Simulation summary

monoclinic InSb2S4Cl (C2/m) by vdW-DF-cx => a-axis lattice constant 19.786 Å, lattice parameter b 3.850 Å, c-axis length 11.386 Å, lattice parameter β 118.49 deg; vs experimental value: a = 19.877, b = 3.852, c = 11.484 Å (293 K, X-ray diffraction, on the paper's own axes)
YbAs (Fm-3m) by r2SCANh => computed bandgap 0.00 eV; vs experimental value: band gap = 0 eV (a metal, no gap)